Simulation summary

- Au3Cu5 (Cmmm), biaxial ε_∥ = +2.4%, (001) plane: LDA density of states within about 0.2 eV of the Fermi level 0.247 states/eV per atom, energy relative to the unstrained cell 5.843 meV/atom, mean in-plane stress, positive in tension 2.643 GPa
- Ba6Cu2AuBi3 (Immm): r²SCAN (remark: doubtful) electron effective mass 0.16 m_e
- Gd2Si2O7 (C2/m), biaxial ε_∥ = +1.5%, (100) plane: PBEsol largest spin moment on one atom 6.864 μB, energy relative to the unstrained cell 3.175 meV/atom, mean in-plane stress, positive in tension 2.548 GPa
- Cu2AgC3N3S3 (Cm): PBEsol hole mass (harmonic mean over directions) 0.663 m_e, shear modulus (Hill average) 13.34 GPa, Young's modulus (Hill average) 36.57 GPa, highest zone-centre vibration of the computed cell 2164 cm⁻¹, energy of mixing from CuCNS and AgCNS in the R3m structure 3.061 meV/atom, Poisson's ratio (Hill average) 0.371
- Au3Ag2 (C2/m), biaxial ε_∥ = +2.4%, (001) plane: r2SCAN+rVV10 volume 17 Å³/atom
- ordered ZnS0.25Se0.75 (R3m): PET-MAD-S 1.6 (machine-learned potential) volume 22 Å³/atom
- Ba4CuZn (P4/mmm), fixed Ba4AgZn cell: HSE03+SOC density of states within about 0.2 eV of the Fermi level 1.144 states/eV per atom
- Ni3Ag3Sn2 (P-6m2): PBEsol elastic constant C33 217.9 GPa, elastic constant C44 43.14 GPa, Poisson's ratio (Hill average) 0.364, longitudinal speed of sound in a polycrystal 4.319 km/s, transverse speed of sound in a polycrystal 1.999 km/s, elastic Debye temperature 270.1 K
- 3R-MoTe2: HSE06 computed smallest direct gap 1.488 eV [measured: MoTe2 (P63/mmc): smallest direct gap = 1.06 eV (roughly, as the A exciton's energy, at an unstated temperature, by spectroscopic ellipsometry, on exfoliated multilayer flakes)]
- Mn2AlSi (P4/mmm): r²SCAN (remark: doubtful: the cells may be in different spin or electronic states, so their differences needn't come from the stated change) largest spin moment on one atom 1.430 μB
- Sc3AsS2Se4 (Cm): r2SCAN+D3(BJ) density 4.320 g/cm³, mean distance to the nearest neighbour 2.538 Å, lattice constant a 18.59 Å, lattice constant b 3.744 Å, lattice constant c 6.556 Å, β of the conventional cell 96.61 °
- CaLaRu2Sn2 (P4mm): HSE12s elastic constant C33 101.1 GPa, elastic constant C44 21.53 GPa, Poisson's ratio (Hill average) 0.269, longitudinal speed of sound in a polycrystal 4.182 km/s, transverse speed of sound in a polycrystal 2.350 km/s, elastic Debye temperature 268.7 K
- LaAuAs (P3m1): MS-B86bl formation energy -1.1 eV/atom
- HfGe2SiO8 (I-4m2): PBEsol volume 11 Å³/atom
- orthorhombic LaTaO4, uniaxial strain ∥ [010]: +2%, transverse dimensions constant: SevenNet-0 (machine-learned potential) energy relative to the unstrained cell 2.043 meV/atom, uniaxial stress, positive in tension 2.262 GPa
- ordered Ga0.25Al0.75As (P3m1): r²SCAN lowest optical phonon at the zone centre (negative if imaginary) 56.51 cm⁻¹, mean electronic relative permittivity 8.884, long-wavelength refractive index (mean over directions) 2.981 [measured: Ga0.25Al0.75As (alloy, F-43m): refractive index = 3.027 (film, at 1550 nm, m-line grating coupling)]